Al3PAsSb (space group C2221), at 3 GPa / DD-RSH-CAM / computed E_gap: 1.8 eV
trigonal HfZrTiS6 (space group No. 156) / HISS / computed E_gap: 1.5 eV
rhombohedral ordered In0.2Ga0.2Al0.6As (space group No. 160) / HISS / computed E_gap: 1.6 eV
rhombohedral SrBi2In2O7 (space group No. 155) / HSE06 / computed E_gap: 4.1 eV
trigonal Sn2C9Si (space group No. 156) / HSE06 / computed E_gap: 0.0 eV
geikielite (MgTiO3), uniaxially strained by -3% along [0001] / GLLB-SC / computed E_gap: 5.8 eV; vs observed: unstrained MgTiO3 (R-3): band gap = 3.7 eV (298 K)
tetragonal LaLuNb2S8 (space group No. 82) / optB88-vdW / computed E_gap: 1.0 eV
orthorhombic PbGe2Si2 (space group No. 44), same cell size and shape as SnGe2Si2 / LDA / computed E_gap: 0.0 eV
trigonal Ni9InSb2 (space group No. 164) / HSE06 / computed E_gap: 0.0 eV
monoclinic TeSe2 (space group No. 5) / r2SCAN+D3(BJ) / computed E_gap: 0.8 eV
tetragonal CaCuN (space group No. 131) / PBEsol / computed E_gap: 0.2 eV
tetragonal AgCu2I4 (space group No. 111), +2.4% (001) biaxial strain, out-of-plane dimension fixed / r2SCAN / computed E_gap: 0.0 eV
hexagonal Nb3Co2Mg3 (space group No. 189) / r2SCAN / computed E_gap: 0.0 eV
hexagonal Ni3In (space group No. 194), +1.5% isotropic strain within the (11-20) plane / PBEsol+SOC / computed E_gap: 0.0 eV; vs observed: unstrained Ni3In (P63/mmc): band gap = 0 eV (a metal, no gap)
Ag2ZnSiS4 (space group I-4) / SCAN+rVV10 / computed E_gap: 2.0 eV; vs observed: Ag2ZnSiS4 (Pc): optical gap = 3.28 eV (at an unstated temperature, by diffuse reflectance spectroscopy)
monoclinic LuB (space group No. 11) / PBEsol / computed E_gap: 0.0 eV
monoclinic ordered SrSb2.5As0.5 (space group No. 8) / r2SCAN (remark: doubtful: the gap is so narrow that the bands may be crossed or inverted) / computed E_gap: 0.1 eV
tetragonal LaZrBi (space group No. 129) / HSEsol / computed E_gap: 0.0 eV
rhombohedral Hg2Zn5S5Te2 (space group No. 160) / r2SCANh+SOC / computed E_gap: 0.4 eV
tetragonal Mg3Cu2In (space group No. 123), same cell size and shape as Mg3Pd2In / PBEsol / computed E_gap: 0.0 eV
Cd4S3Te (space group P-4m2) / B1WC / computed E_gap: 1.4 eV
Ba3HfTiSnO9 (space group P3m1) / PBEsol / computed E_gap: 3.0 eV
rhombohedral ordered In0.5Al0.5As0.75Sb0.25 (space group No. 160), uniaxial ε_[1-100] = +3%, ε⊥ = 0 / optB86b-vdW / computed E_gap: 0.0 eV
hexagonal YSH (space group No. 187), +1.6% isotropic strain within the (11-20) plane / PBEsol / computed E_gap: 1.6 eV
tetragonal TiTa2Ru (space group No. 139) / r2SCAN+SOC / computed E_gap: 0.0 eV
Ba3PdAs4 (space group Immm) / HSE06 (remark: doubtful) / computed E_gap: 0.4 eV
Na2SnZrS4 (space group P2/m), on the lattice of Na2SnZrSe4 / HSE06 / computed E_gap: 1.0 eV
tetragonal BaTi2As2O (space group No. 123) / HISS / computed E_gap: 0.0 eV
Sn2HfO4 (space group P42/mbc) / r2SCANh / computed E_gap: 2.8 eV
hexagonal GaBr2I (space group No. 194), -1.5% (11-20) biaxial strain, out-of-plane dimension fixed / mTASK / computed E_gap: 1.8 eV
tetragonal PtAl4 (space group No. 139), same cell size and shape as CoAl4 / r2SCAN / computed E_gap: 0.0 eV
Cs2Pd2PtSe4 (space group Fmmm) / HSE06 / computed E_gap: 1.9 eV